First-principles data

[PBE+U] MgZn3Cr8O16 in Cm, monoclinic: a-axis length = 10.36 Å, cell parameter along the b axis = 6.002 Å, unit-cell edge length c = 10.36 Å, conventional unit cell angle β = 109.2 deg
[GGA-PBE] rorisite (CaFCl) in P4/nmm, tetragonal, +3.6% equibiaxial strain in (100): electron band mass = 0.78 m_0
[vdW-DF-cx] α-quartz SiO2 in P3221, +2.4% biaxial strain in the (10-10) plane: atomic volume = 12 Å^3/atom; vs experiment: unstrained SiO2 (P3221): volume = 13.03 Å³/atom (diffraction)
[DFT-LDA] GaBP2 in R3m, rhombohedral: θD^el = 616.5 K
[GGA-PBE] Ag2PbGeO4 in P-3m1, trigonal, under 4 GPa: atomic volume = 16 Å^3/atom
[HSE06 hybrid DFT] Ti4CrMoN6 in C2/m, +3.6% uniaxial strain along [100]: calculated band gap = 0.0 eV
[r2SCAN meta-GGA] OsMnCoSi in F-43m, cubic: density of electronic states g(E) within roughly 0.2 eV on either side of the Fermi level = 0.521 states/eV per atom, average Fermi velocity = 2.048 10⁵ m/s, electron spin polarization in an energy window around EF = 92.92 %, largest on-site spin moment = 3.012 Bohr magnetons
[DFT-LDA] In2Al2P3Sb in Pm, monoclinic (remark: without LO-TO splitting): top zone-centre optical mode = 381 1/cm
[MACE-MPA-0 (machine-learned potential)] SnGe7 in P-43m: atomic volume = 25 Å^3/atom
[DFT-LDA] SnReSSe3 in P3m1, trigonal, (0001) biaxial strain, ε∥ = -3%, ε⊥ = 0: calculated band gap = 0.0 eV
[GGA-PBE] Nb3TaC4 in R-3m, on the lattice of Zr3TaC4: average nearest-neighbor distance = 2.316 Å, ⟨dNN⟩ (Nb site, 6-fold coordination) = 2.329 Å
[GGA-PBEsol] MoFe2Al in I4/mmm, tetragonal, (001) biaxial strain, ε∥ = +2.25%, ε⊥ = 0: average nearest-neighbor distance = 2.549 Å, smallest first-neighbour distance of iron = 2.549 Å, longest Fe–neighbour distance in the first coordination sphere = 2.550 Å
[GGA-PBE] CsRbZrCl6 in F-43m, cubic, -1.6% [110] uniaxial strain (remark: doubtful): orientationally averaged effective hole mass (harmonic average) = 2.071 m_0
[GW (G0W0 from PBE)] SrHCl in P4/nmm, tetragonal: calculated band gap = 6.1 eV
[GGA-PBEsol] Ba3B2As4 in P212121, orthorhombic, -1% equibiaxial strain in (010): atomic volume = 30 Å^3/atom
[GGA-PBE] KAgIn2Te4 in I-4, tetragonal: atomic volume = 40 Å^3/atom
[r2SCAN meta-GGA] Hf5ZrC2N4 in P-3m1: density of electronic states g(E) within roughly 0.4 eV on either side of the Fermi level = 0.250 states/eV per atom
[GW (G0W0 from PBE)] ordered Ge0.5Si0.5O2 in I41md, tetragonal: calculated min. direct gap = 5.898 eV
[GGA-PBEsol] CrNb3S6 in P6322, hexagonal, +0.5% equibiaxial strain in (10-10) (remark: doubtful): density of electronic states g(E) within roughly 0.4 eV on either side of the Fermi level = 0.264 states/eV per atom, ΔE vs. the undeformed cell = 0.523 meV/atom
[GGA-PBEsol] CuZnSn2O6 in R3, rhombohedral, under 4 GPa: calculated band gap = 0.0 eV
[MACE-MPA-0+D3(BJ) (machine-learned potential)] ilmenite-type MnNiO3: atomic volume = 10 Å^3/atom
[SevenNet-l3i5 (machine-learned potential)] Na3AsS4 in P-43m, cubic (remark: without LO-TO splitting): top zone-centre optical mode = 385 1/cm
[PBE+D3(BJ)] CuC5N3H4S in P21, monoclinic, -0.5% equibiaxial strain in (001): longest Cu–neighbour distance in the first coordination sphere = 1.984 Å, ε⊥ (normal to the (001) plane) = 0.623 %
[DFT-LDA] MoNb in P4/mmm, tetragonal: heat of formation = 0.2 eV/atom
[PBE+D4] ordered Mg1.5Cd1.5Sb2 in P-42m, tetragonal, under 6 GPa: atomic volume = 26 Å^3/atom
[GGA-PBEsol] β-tin-type InSb, +1.6% equibiaxial strain in (001): a-axis length = 5.903 Å, unit-cell edge length c = 3.147 Å, theoretical density = 7.166 g/cc, average nearest-neighbor distance = 3.054 Å, smallest first-neighbour distance of indium = 3.054 Å, longest In–neighbour distance in the first coordination sphere = 3.147 Å; vs experiment: unstrained InSb (zincblende, F-43m): density = 5780 kg/m³ (298 K)
[GGA-PBE] ordered In0.5Ga0.5As in R-3m, rhombohedral: a-axis length = 3.945 Å, unit-cell edge length c = 19.29 Å, theoretical density = 6.409 g/cc, average nearest-neighbor distance = 2.748 Å, smallest first-neighbour distance of arsenic = 2.705 Å, longest As–neighbour distance in the first coordination sphere = 2.875 Å
[r²SCAN+D4] ordered Mg0.2Zn0.8O in C2/m, monoclinic, +0.75% [001] uniaxial strain: atomic volume = 10 Å^3/atom
[GGA-PBE] AlBNP in P3m1: atomic volume = 12 Å^3/atom
[rev-vdW-DF2] In5GaSbAs5 in P3m1: calculated band gap = 0.0 eV
[PET-MAD-S 1.6 (machine-learned potential)] InGaAlP3 in P3m1, trigonal: elastic constant C44 = 33.73 GPa
[r2SCAN meta-GGA] In2Ge2O7 in Fd-3m, cubic: a-axis length = 9.738 Å, theoretical density = 7.004 g/cc, average nearest-neighbor distance = 1.945 Å